Calculated properties

intermetallic HfZr (P6̄m2) (at 3 GPa) was studied in DFT (PBEsol), where its V/N equals 21.5 Å^3/atom.
C-type Sc₂O₃ was studied in DFT (PBE), where its a equals 9.894 Å, its ρ equals 3.783 g cm⁻³, its nearest-neighbor distance averaged over all atoms equals 2.100 Å, its minimum distance from Sc to its nearest neighbors equals 2.097 Å and its first-shell Sc bond distance (max.) equals 2.171 Å. Experiment gives it a = 9.854 Å (diffraction) and a density of 3.864 g/cm³ (body-centred cubic).
intermetallic InSn (P6₃/mmc) was studied in revPBE, where its formation enthalpy equals 0.11 eV atom⁻¹.
Within GFN1-xTB (tight binding), GaIn₃N₃As (P3m1) (-1% biaxial strain parallel to (112̄0)) is found to have a V/N of 17.8 Å^3/atom.
Within GW (G₀W₀@PBE), PbIBr (P4/nmm) is found to have a computed energy band gap of 2.18 eV.
Ag4OI2 (I4/mmm) (on the lattice of Na4OI2) was studied in DFT (PBEsol) (remark: doubtful), where its electronic density of states near the Fermi level (within about 0.2 eV) equals 0.069 states/eV per atom.
Within DFT (PBE), titanium vanadium silicide (TiVSi₄) (Amm2) (uniaxial strain ∥ [001]: -3%) is found to have a V/N of 13.6 Å^3/atom.
potassium tantalum oxide (K₃TaO₈) (I4̄2m) (-1.5% biaxial strain parallel to (001)) was studied in DFT (r2SCAN), where its a equals 6.703 Å, its c-axis length equals 7.852 Å, its ρ equals 4.012 g cm⁻³, its nearest-neighbor distance averaged over all atoms equals 1.826 Å, its minimum distance from K to its nearest neighbors equals 2.629 Å and its first-shell K bond distance (max.) equals 2.786 Å. In the lab, unstrained K3TaO8 (I-42m) shows a = 6.8 Å (powder X-ray diffraction).
Within PET-OMat-S (machine-learned potential), Te-I (-1% biaxial strain parallel to (0001)) is found to have a V/N of 34.8 Å^3/atom. When unstrained Te (P3221) is measured, the volume is 33.77 Å³/atom (diffraction).
intermetallic IrAl₃ (R3̄m) was studied in LAK, where its electronic density of states near the Fermi level (within about 0.2 eV) equals 0.361 states/eV per atom.
copper nickel fluoride (Cu₂NiF₆) (P4₂/mnm) was studied in DFT (r2SCAN), where its magnetization M equals 0.00 Bohr magnetons per atom.
bismuth ruthenium titanium oxide (BiRuTi₂O₆) (R3) was studied in DFT (PBE) (remark: doubtful: it includes the strain energy of another functional's geometry), where its formation enthalpy equals -1.85 eV atom⁻¹.
SiGe₅N₈ (I4̄) (+2% (001) biaxial strain, out-of-plane dimension fixed) was studied in DFT (PBE), where its electron effective mass m* equals 0.21 m₀.
hcp Zr was studied in DFT (PBEsol), where its basal-plane ρλ equals 15.05 10⁻¹⁶ Ω m² and its c-axis resistivity scaling figure of merit (ρ0λ) equals 9.365 10⁻¹⁶ Ω m².
Within PET-OMat-S (machine-learned potential), Mn3NiAs (P4/mmm) (remark: not the ground state; without LO-TO splitting) is found to have a highest optical phonon frequency at Γ of 442 cm⁻¹.
Within DFT (PBEsol), ScInAl2N4 (I-4) (-2.4% uniaxial strain along [001]) is found to have an a of 4.729 Å, a c-axis length of 8.855 Å, a ρ of 4.525 g cm⁻³, a nearest-neighbor distance averaged over all atoms of 1.955 Å, a minimum distance from N to its nearest neighbors of 1.899 Å and a first-shell N bond distance (max.) of 2.159 Å.